At the DFT-HSE06 level, a (10-10) slab of rhombohedral MnTl2GeCl6 (R-3) (8.3 Å slab) (remark: not the ground state) shows a maximum site-projected spin moment of 4.418 Bohr magnetons.

According to r²SCAN+rVV10, monoclinic Co2CdMgLi4N4 (Pm) (remark: not the ground state) has a ΔH_f of -0.3 eV/atom.

At the DFT-PBEsol level, a neutral V-on-Ir antisite (next to 10 Ir and 2 V) in VIr7 (Fm-3m) (32-atom cell, Ir-rich) shows an E_f of 1.1 eV.

According to DFT-PBEsol, a (100) slab of tetragonal Mg5STe4 (I-4m2) (6.7 Å slab) (remark: doubtful: the cells may differ in a second way, such as a distortion that only some of them made, so their differences needn't come from the stated change) has a γ_surf of 0.4 J/m^2.

At the DFT-r2SCAN level, monoclinic LaCaSr2Te4 (P2/m) shows an average distance d_avg from Sr to the 6 nearest atoms of 3.320 angstrom.

According to DFT-HSE06, Ru substituting for Pd in kotulskite (PdTe) (P63/mmc) (1 in 16) has an electronic density of states near the Fermi level (within about 0.4 eV) of 0.413 states/eV per atom.

According to MACE-MPA-0 (machine-learned potential), tetragonal SnRu2Mg2 (P4/mbm) has an incompressibility of 99 GPa.

According to DFT-HSE06, a neutral missing O atom (4-fold site) in orthorhombic WYO4 (Cmmm) (24-atom simulation cell) has an electronic density of states near the Fermi level (within about 0.4 eV) of 0.010 states/eV per atom.

According to DFT-r2SCAN, O incorporated on the F sublattice in trigonal GaSrNaF6 (P312) (doped with 5.56% oxygen) has a calculated energy of the lowest unoccupied state relative to the highest occupied state of 2.188 eV.

At the PET-OMat-S (machine-learned potential) level, orthorhombic MoCS (Cmc2_1) shows a ΔH_f of 0.3 eV/atom.

At the DFT-r2SCAN level, a (100) slab of InPd2Y2 (≈8 Å thick, Pd → Cu substitution at the outermost Pd sites) shows an electronic density of states near the Fermi level (within about 0.2 eV) of 0.633 states/eV per atom.

At the DFT-PBEsol level, CsKLi2TiSe4 (P2) shows an onset of the high-absorption region (α ≥ 10/μm) of 2.497 eV, a reflectivity R(λ = 589 nm) of 22.21 %, a n at 589 nm of 2.781, an imaginary refractive index (589 nm) of 0.057, a n at 193 nm of 1.941 and an imaginary refractive index (193 nm) of 1.425.

At the SevenNet-l3i5+D3(BJ) (machine-learned potential) level, Co substituting for Rh in AcRhH6 (R-3m) (1 in 4) shows a substitutional energy of 0.5 eV.

At the DFT-r2SCAN level, Se substituting for Br in hexagonal LaBr3 (P63/m) (1 in 18) shows a calculated width of the largest electronic gap close to E_F of 2.081 eV and a calculated energy of the lowest unoccupied state relative to the highest occupied state of 0.938 eV. Experiment gives undoped LaBr3 (P63/m) an optical gap of 5.4 eV (10 K, synchrotron luminescence excitation spectra).

At the r²SCAN+D3(BJ) level, a (001) slab of orthorhombic V3B3C (Cmcm) (5.9 Å slab) shows a γ_surf of 4.2 J/m^2.

According to DFT-r2SCAN, a neutral missing I atom in a sheet of CuI (36-atom simulation cell) has an out-of-plane distance between the outermost atoms of 5.798 angstrom, a mean radial shift ⟨Δr⟩ of the defect's first neighbours (negative if inward) of 1.857 angstrom and a maximum atomic displacement in the host lattice of 2.285 angstrom.